formula & symmetry & case & theory & remark & result & lab value \\
\hline
chalcopyrite ZnGeP2 & I-42d & - & HSE06 & - & volume 20.1 Å³ per atom & volume 20.05 Å³/atom (diffraction) \\
Zn2TiO4 & Pnma & - & HSE06 & - & volume 13.8 Å³ per atom & Zn2TiO4 (P4322): volume 10.81 Å³/atom (diffraction) \\
PbTiSnO6 & P-1 & - & r2SCAN+rVV10 & - & calculated band gap 2.06 eV & - \\
Li2RhZn & #216 & - & r²SCAN & - & shear modulus 33 GPa; Young's modulus 88 GPa & - \\
Cu5Ga3Te6I2 & #217 & - & r2SCAN+rVV10 & - & shear modulus 25 GPa; Young's modulus 64 GPa & - \\
ZrTaN & P4/nmm & no spin & r²SCAN & - & density 10.96 g/cm³; cohesive energy 7.39 eV/atom; states at Fermi level 0.47 per eV per atom & - \\
MgNi2Au13CdIn & #143 & - & r²SCAN & - & magnetic moment 0.00 μB per atom & - \\
AuInTe2 & #115 & - & r2SCAN+rVV10 & - & bulk modulus 50 GPa & - \\
Sc4HfSiO4(AsO4)4 & Imma & - & r²SCAN & - & formation energy -2.65 eV per atom & - \\
Mg4MnTaN6 & #12 & - & r²SCAN & - & formation energy -0.99 eV per atom & - \\
Mg3Ni2 & #127 & (201) surface & r²SCAN & on (201), next to Ni & energy of H2's fragments side by side in r2SCAN -1.55 eV & - \\
Ti7V8BO28 & #1 & - & r2SCAN+U & - & density 3.94 g/cm³; energy above competing phases 100 meV/atom & - \\
Ca24Mg7PdO32 & #12 & - & PBE0 & - & formation energy -2.81 eV per atom & - \\
Ti4N3 & #214 & - & r²SCAN & - & volume 10.8 Å³ per atom & - \\
RbSc15O4 & #187 & - & PBEsol & the magnetic order is undecided & magnetic moment 0.07 μB per atom & - \\
gamma-yttrium pyrosilicate & - & - & HSE06 & - & calculated least direct gap 6.80 eV & - \\
Zn5Al8 & #87 & - & r²SCAN & - & density 4.47 g/cm³; energy above competing phases 45 meV/atom; cohesive energy 2.73 eV/atom; states at Fermi level 0.33 per eV per atom & - \\
LiRuO2 & C2/m & - & r²SCAN & - & largest atomic moment 0.64 μB; magnetisation 0.00 T; lead of parallel spins over the best other order -1 meV per magnetic atom & - \\
La3Ga2CrO9 & #5 & - & r²SCAN & - & magnetic moment 0.00 μB per atom & - \\
MgBe8C3N2 & #164 & - & HSE06 & - & calculated band gap 2.55 eV & - \\
magnesium tantalate (MgTa2O6) & #150 & compare: structure & RPBE & - & volume in RPBE 12.17 Å³ per atom; formation energy in RPBE -2.677 eV per atom & MgTa2O6 (P42/mnm): volume 11.38 Å³/atom (diffraction) \\
MgNiP2S6 & #4 & (130) surface & r2SCAN+rVV10 & - & surface energy 0.44 J/m² & - \\
SrCu4Al & #65 & (110) surface & r²SCAN & - & surface energy 1.01 J/m² & - \\
Ba2Cu & #160 & - & vdW-DF-cx & - & formation energy 0.10 eV per atom & - \\